DFT results

formula; space group; case; theory; remark; result; lab value
ordered Ga₀.₅In₀.₅P; P3m1; -; HSE06@PBE; -; calculated band gap 1.39 eV; Ga0.5In0.5P (alloy, F-43m): band gap = 1.98 eV
Ca1 O6 Ru2 Sr1; I4̄2m; -; DFT (PBE); -; "DOS near EF (about ±0.2 eV) 0.456 states/eV per atom; electron spin polarization in an energy window around EF -45.05 %; maximum spin magnetic moment on a single atom 1.337 μB"; -
Se4 Sn1 Zr1; Cmmm; at p = 1.5 GPa; rev-vdW-DF2; -; average volume per atom 27.2 Å³ per atom; -
Eu1 Sr1; Cmmm; [010]–[001] shear strain: +4.5%; DFT (PBEsol); -; "DOS near EF (about ±0.4 eV) 2.198 states/eV per atom; maximum spin magnetic moment on a single atom 7.116 μB; ΔE vs. the undeformed cell 0.547 meV atom⁻¹; shear stress 0.094 GPa"; -
CuAu-ordered GaAs₀.₅P₀.₅; -; (001) plane strained biaxially by -1.5%; PET-OMat-S+D3(BJ) (machine-learned potential); -; average volume per atom 21.2 Å³ per atom; -
PbGeMo2Te6; R3; +3% biaxial strain in the (0001) plane, other dimensions held; rev-vdW-DF2; -; "nearest-neighbor distance averaged over all atoms 2.811 angstrom; shortest Pb–neighbor distance in the first coordination shell 3.181 angstrom; longest Pb–neighbour distance in the first coordination sphere 3.737 angstrom"; -
Pt1 Si4 Zr1; Amm2; -; PET-OMat-S (machine-learned potential); doubtful: it relaxed to a cell whose proportions differ from the given one's by over 8%; formation energy from the elements -0.28 eV per atom; -
Ge3 Ni2 Pt2 Si1; Pm; (010) plane strained biaxially by -1.5%; SevenNet-0 (machine-learned potential); -; "ΔE vs. the undeformed cell 1.395 meV atom⁻¹; mean in-plane normal stress in the tension-positive convention -1.062 GPa"; -
As1 Ca1 I1 Mg1; Pmm2; (001) plane strained biaxially by +1%; AM05; -; calculated band gap 1.11 eV; -
Ba2SrTi3O9; Cmmm; +0.5% biaxial strain in the (001) plane; MACE-MPA-0 (machine-learned potential); -; average volume per atom 12.9 Å³ per atom; -
TiSiO4; Pmn21; -; DFT (PBEsol); -; electron effective mass m* 1.15 m₀; -
HfTa3NbC5; I4mm; -; DFT (PBEsol); -; "lattice parameter a 3.165 angstrom; unit-cell parameter c 22.35 angstrom; density 12.97 g/cm³; nearest-neighbor distance averaged over all atoms 2.219 angstrom; shortest Ta–neighbor distance in the first coordination shell 2.201 angstrom; longest Ta–neighbour distance in the first coordination sphere 2.238 angstrom"; -
Al10 Mn1 Ta1; P312; -; DFT (PBEsol); -; "lattice parameter a 4.880 angstrom; unit-cell parameter c 8.785 angstrom; density 4.635 g/cm³; nearest-neighbor distance averaged over all atoms 2.698 angstrom"; -
Eu1 Si8 Sr3; R32; -; SevenNet-0 (machine-learned potential); -; average volume per atom 23.1 Å³ per atom; -
Cs1 O6 Sn2 Y1; I4̄2m; -; DFT (PBEsol); -; electron effective mass m* 0.28 m₀; -
In2PAs; R3m; -; HSEsol; -; calculated band gap 0.67 eV; -
Ca1 Na2 O4 Si1; I4̄2m; -; r2SCAN+rVV10; doubtful: it includes the strain energy of another functional's geometry; formation energy from the elements -2.71 eV per atom; -
Ga1 H2 In1 Te2; Pmm2; -; DFT (PBEsol); -; formation energy from the elements 0.13 eV per atom; -
As2 Fe2 K1; I4/mmm; -; SCAN; -; "DOS near EF (about ±0.2 eV) 0.565 states/eV per atom; electron spin polarization in an energy window around EF -18.56 %; maximum spin magnetic moment on a single atom 1.452 μB"; -
Cu3Au-type VPt₃; -; -; r2SCAN meta-GGA; -; "DOS near EF (about ±0.2 eV) 0.923 states/eV per atom; electron spin polarization in an energy window around EF 58.56 %; maximum spin magnetic moment on a single atom 1.717 μB"; VPt3 (phase not stated): ordered moment = 1 μB (for V, 1.7 K, atomically ordered)
gamma-LiBO₂; -; -1.5% uniaxial deformation along [001], cell otherwise fixed; HSE06@PBE; -; calculated direct band gap 9.300 eV; unstrained LiBO2 (P21/c): optical gap = 7.56 eV (vacuum-UV transmission cutoff)
Ag1 Cu6 In5; P3m1; at p = 8 GPa; r2SCAN meta-GGA; -; "lattice parameter a 2.969 angstrom; unit-cell parameter c 25.52 angstrom; density 9.061 g/cm³; nearest-neighbor distance averaged over all atoms 2.576 angstrom; shortest Ag–neighbor distance in the first coordination shell 2.626 angstrom; longest Ag–neighbour distance in the first coordination sphere 2.969 angstrom"; -
Ag1 Lu1 Os1 Y1; F4̄3m; -; DFT (PBE); -; "DOS near EF (about ±0.2 eV) 0.549 states/eV per atom; avg. Fermi velocity vF 5.702 10⁵ m/s"; -
Ba2 Mn2 O1 Sb2; P6₃/mmc; (0001) plane strained biaxially by +2%; DFT (PBEsol); -; lattice strain Δd/d0 of the (0001) planes -1.628 %; -
ordered In₀.₂₅Ga₀.₇₅N; P6̄m2; -; PET-OMat-S (machine-learned potential); -; average volume per atom 12.6 Å³ per atom; -
Ag1 Ru1; R3̄m; -; DFT (PBEsol); doubtful; average volume per atom 14.8 Å³ per atom; -
Ga1 In1 N1 Sb1; P3m1; -3% equibiaxial strain in (0001), other strain components zero; DFT-LDA; -; "DOS near EF (about ±0.2 eV) 0.233 states/eV per atom; mean in-plane normal stress in the tension-positive convention -6.051 GPa"; -
Ge2 Si1; P3m1; under uniaxial strain of -1.5% in the [112̄0] direction; HSE06@PBE; -; calculated band gap 0.82 eV; -
S8 Sn1 Zr3; Imm2; same cell size and shape as Mo₃SnS₈; PBE+D3(BJ); -; "nearest-neighbor distance averaged over all atoms 2.511 angstrom; ⟨d⟩ from the Zr site to its 6 NNs 2.511 angstrom"; -
FePO₄-II; -; -; revTPSS; -; maximum spin magnetic moment on a single atom 4.078 μB; FePO4 (Pnma): ordered moment = 4.15 μB (for Fe, at 2 K, by neutron diffraction, on a powder)
In; Im3̄m; under uniaxial strain of -2% in the [111] direction; SevenNet-l3i5 (machine-learned potential); -; "ΔE vs. the undeformed cell -0.073 meV atom⁻¹; uniaxial tensile stress (negative in compression) 0.036 GPa"; -
Mn1 O6 Sr4; R3̄c; -; PBE+U; -; "lattice parameter a 9.744 angstrom; unit-cell parameter c 11.98 angstrom"; -